With r²SCAN, we obtain for scheelite-type BaMoO4 a highest phonon at Γ with LO-TO splitting of 914 cm⁻¹.
With DFT-LDA, we obtain for CuInTe2 (No. 122) a longitudinal speed of sound of 3.70 km/s, a transverse speed of sound of 1.89 km/s and a Debye temperature of 204 K. In the lab, it shows a longitudinal speed of sound of 3.516 km/s (polycrystal, 295 K, ultrasonic pulse-echo), a transverse speed of sound of 1.85 km/s (at room temperature, by ultrasonic pulse-echo, on a polycrystal) and a Debye temperature of 195 K (chalcopyrite, calorimetric, 0 K value, low-temperature specific heat).
Calculations on lawrencite (FeCl2) with PBE+D3 (remark: D3 may have made this false) yield a formation energy of -0.87 eV per atom. In experiments on it, the formation enthalpy is -341.8 kJ/mol (lawrencite, 298 K).
Calculations on uraninite (UO2) (at the r2SCAN+U geometry) with B3LYP yield a calculated band gap of 2.62 eV. Measurements on UO2 (Fm-3m) find a band gap of 1.87 eV (approximate value).
Calculations on L12 Cu3Au with SCAN yield a formation energy of -0.09 eV per atom. In the lab, it shows a formation enthalpy of -29 kJ/mol (320 K).
Calculations on WCl6 (No. 148) with revTPSS (remark: it relaxed far from the starting structure) yield a formation energy of -0.85 eV per atom. Experimentally, it has a formation enthalpy of -593.7 kJ/mol (298.15 K).
With HSE06+D3, we obtain for MnI2 (No. 164) (remark: D3 may have made this false) a volume of 31.7 Å³ per atom.
With r²SCAN+D3, we obtain for ZnWO4 (P2/c) an electronic permittivity of 4.93.
Calculations on B2 NiAl with MS2 yield an elastic constant C33 of 219 GPa, an elastic constant C44 of 129 GPa and an elastic constant C66 of 129 GPa. Experimentally, it has a C44 of 112.1 GPa (single crystal).
With r²SCAN, we obtain for Ba5Nb4O15 (No. 164) (using r2SCAN+D4 cell and atomic positions) (remark: of the electrons alone, at long wavelengths) a refractive index of 2.16 and a birefringence of 0.130.
With LAK, we obtain for hexagonal CuS a volume of 17.8 Å³ per atom. Experimentally, CuS (P63/mmc) has a volume of 16.97 Å³/atom (diffraction).
With PBE+U, we obtain for PbFe12O19 (No. 194) a formation energy of -1.62 eV per atom.
With DFT-LDA, we obtain for CoGa3 (No. 136) a volume of 14.7 Å³ per atom. Measurements on CoGa3 (P42/mnm) find a volume of 15.64 Å³/atom (diffraction).
Calculations on ZrGeTe4 (No. 36) (lattice parameters and atomic positions from r2SCAN+rVV10) with HSE06 with spin-orbit coupling yield a calculated least direct gap of 0.74 eV.
Calculations on GdPd (No. 63) with revPBE+D3 (remark: in its own antiferromagnetic order) yield a net magnetic moment of 0.00 μB per atom.
Calculations on NaYbS2 (No. 166) with HSE yield a formation energy of -1.84 eV per atom.
With r²SCAN, we obtain for Rh2Si (No. 62) a spin moment of Rh of 0.00 μB.
With optB86b-vdW, we obtain for L12 LuPd3 a lattice constant a of 4.048 Å. In the lab, it shows a = 4.029 Å (diffraction).
Calculations on Cs2CuCl4 (No. 62) with HSE06+D3 yield an isotropic shear modulus of 4.36 GPa, an isotropic Young's modulus of 11.9 GPa, an isotropic Poisson's ratio of 0.371, an elastic constant C11 of 27.7 GPa, an elastic constant C12 of 7.0 GPa and an elastic constant C13 of 12.0 GPa.
Calculations on β-SrCN2 (at the r²SCAN equilibrium geometry) with evGW0 yield a calculated band gap of 5.76 eV.
Calculations on chalcopyrite ZnGeP2 with HSE (remark: the highest polar mode's) yield a TO phonon at Γ of 402 cm⁻¹.
Calculations on rock salt KBr (No. 225) (lattice parameters and atomic positions from r2SCAN+rVV10) with B3LYP yield a calculated least direct gap of 5.99 eV. Experiment gives it a band gap of 7.4 eV.
Calculations on orthorhombic PdSe2 (lattice parameters and atomic positions from r2SCAN+rVV10) with TASK yield a calculated band gap of 0.16 eV. In the lab, it shows a band gap of 0.5 eV (layered pentagonal, optical transmission and reflection).
Calculations on alpha-ThSi2-type LaSi2 (I41/amd) with r²SCAN yield a volume of 21.9 Å³ per atom.